First-principles data

- TiBaSi₃O₉ [P6̄c2]: AM05 B_0 111 GPa [experiment: bulk modulus = 117.9 GPa (benitoite, low-pressure hexagonal, single crystal, single-crystal X-ray diffraction compression)]
- Ag₂KPS₄ [I4̄2m]: LAK formation energy per atom -0.67 eV/atom
- monoclinic sodium metathioantimonite: r²SCAN volume per atom 24.3 Å^3/atom [experiment: NaSbS2 (P-1): volume = 23.95 Å³/atom (diffraction)]
- pyrite-type NiS2 [Pa-3]: DFT-LDA magnetic moment 0.00 μ_B/atom
- ferroelectric sodium nitrite: rev-vdW-DF2 B_0 28 GPa [experiment: bulk modulus = 21.9 GPa (single crystal, X-ray diffraction in a diamond anvil cell)]
- InYBa₂Se₅ [Cmc2₁]: r²SCAN a 4.286 Å, lattice parameter b 19.016 Å, c-axis length 13.435 Å [experiment: a = 4.252, b = 18.74, c = 13.271 Å (153 K, diffraction, on the paper's own axes)]
- AlTa₄C₃ MAX phase: OFR2 formation energy per atom -0.64 eV/atom
- α-titanium [P6₃/mmc]: HSE06+D3 volume per atom 16.1 Å^3/atom [experiment: volume = 17.64 Å³/atom (diffraction)]
- In₂Li₂GeSe₆ [Cc], r2SCAN+rVV10 optimized structure: an optimally tuned hybrid with spin-orbit coupling theoretical band gap 2.62 eV [experiment: optical gap = 2.3 eV (at an unstated temperature)]
- layered perovskite strontium pyroniobate [Cmc2₁]: HSE theoretical band gap 4.24 eV [experiment: band gap = 4.1 eV ((110) layered perovskite)]
- KInTe₂O₆ [Pnma]: GGA-PBE volume per atom 17.5 Å^3/atom [experiment: volume = 16.01 Å³/atom (298 K, diffraction)]
- half-Heusler lithium zinc phosphide: HSE theoretical E_g^dir 2.48 eV
- delafossite silver indium oxide [R3̄m]: RPBE formation energy per atom -0.93 eV/atom
- CuSO4·5H2O [P-1]: BEEF-vdW magnetic moment 0.05 μ_B/atom
- rock-salt BaS [Fm-3m]: vdW-DF3-opt2 polycrystalline shear modulus G 26.1 GPa, isotropic modulus of elasticity E 66.0 GPa, polycrystalline Poisson's ratio ν 0.262, C11 106 GPa, C12 16.3 GPa, C13 16.3 GPa
- Fe₂P (diiron phosphide) [P6̄2m]: OFR2 spin moment per Fe atom 2.22 μ_B [experiment: ordered moment = 0.92 μB (single crystal, for Fe, 77 K, polarized neutron diffraction at liquid-nitrogen temperature)]